GW (G0W0 from r2SCAN) run on orthorhombic CsPO3 (No. 62) finished: theoretical E_gap = 8.4 eV
r2SCAN run on johachidolite CaAlB3O7, point defect v_B^0 finished: change in net magnetic moment per vacancy = 1 μ_B
r2SCAN+rVV10 run on rutile PbO2 finished: average volume per atom = 14 Å³ per atom [observed: volume 13.87 Å³/atom (diffraction)]
Our DFT code (LDA) run on Si in Ge(001) at −3% strain under Sb at Δμ = −0.45 eV finished: surface energy γ = 0.870 J/m2, averaged surface stress = 0.00273 N/m, distance to the nearest phase transition = 0.19 eV, energy of the segregated relative to the unsegregated state = 0.0532 eV
r2SCAN run on orthorhombic Sr3O(CO4) (No. 62), no spin finished: ΔHf = -2.6 eV/atom
r2SCAN run on tetragonal Ca5Si3 (No. 140), (112) facet finished: surface energy per unit area = 0.8 J/m2
r2SCAN run on RbMgCl3 (Pm-3m) finished: net magnetic moment μ = 0.0 μB per atom
DD-r2SCANH with spin-orbit coupling run on rhombohedral double perovskite Ba2BiSbO6 finished: offset of the lowest direct gap above the band gap computed with DD-r²SCANH = 1.12 eV
VASP (PBE) run on two-thirds H-terminated, one-third Br-terminated Si(111) surface held at +0.7% strain finished: energy of grafting = -0.245 eV per site, E_vac − E_VBM = 5.10 eV, E_vac − E_CBM = 4.57 eV
r2SCAN run on RaNi12B6 (R-3m), (02-21) surface, no spin finished: surface energy per unit area = 1.9 J/m2
r2SCAN run on tetragonal Sm2O2Te (No. 139) finished: crystal density = 7.46 g/cm³, energy relative to competing phases = -159 meV per atom
VASP (PBEsol with hybrid band edges) run on gallium-doped germanium with a dopant concentration of 10^19.91 cm⁻³, grown at 760 °C under a hydrogen partial pressure of 10^−1 bar and subsequently annealed at 300 °C finished: log10 of the hole concentration in cm⁻³ = 19.91, acceptor transition level relative to the VBM = 0.00817 eV, log10(compensating charge concentration [cm^-3]) = 12.33, dopant supersaturation = -0.393 eV
VASP (PBE) run on Ge:Ga (60 nm, [Ga] = 3×10²⁰ cm⁻³) on Ge:Sb ([Sb] = 1×10¹⁶ cm⁻³) after a 700 °C/0.5 s anneal finished: active doping level at the surface = 27.2 10¹⁹ cm⁻³
r2SCAN run on hexagonal Th3CuAl5 (No. 189) finished: ΔHf = -0.4 eV/atom
r2SCAN run on Ag2Re3Se6 (C2/c) finished: ΔHf = -0.4 eV/atom
VASP (PBE, half hole) run on +0.5%-strained surface with HO–Si(O)(O)–Si–NH2 dimers finished: O 1s core-level shift = 0.81 eV, Si 2p CLS (left atom) = 2.78 eV, Si 2p XPS shift of the right-hand atom = 0.84 eV
r2SCAN+rVV10 run on orthorhombic Li2BaI4 (No. 62), (100) facet finished: surface energy per unit area = 0.2 J/m2
HSE06 run on monoclinic Rb2U2O7 (No. 14) finished: theoretical E_gap = 3.6 eV
PBE run on Ba7Al10 (R-3m), (0001) surface finished: surface energy per unit area = 0.3 J/m2
Our DFT code (r2SCAN) run on layer of In2PAs on −1%-strained AlSb, starting with the anion plane (remark: positive if it keeps its carrier in the second material) finished: ΔEv = 0.329 eV, conduction-band offset ΔEc = -1.18 eV
r2SCAN run on LiGaCl4 (P21/c) finished: electronic contribution to the dielectric constant from r2SCAN = 2.66
r2SCAN run on rhombohedral Rb2B2As2O7 (No. 166) finished: hole self-trapping energy = 0.81 eV, self-trapped hole level depth = 2.13 eV
VASP (r2SCAN) run on Zn-doped GaP (1×10¹⁷ cm⁻³) under −0.18% strain finished: EB = 58.5 meV, root mean square (RMS) radius = 2.09 nm, impurity freeze-out temperature = 185 K
PBE run on MnP-type MoAs (Pnma) finished: net magnetic moment μ = 0.0 μB per atom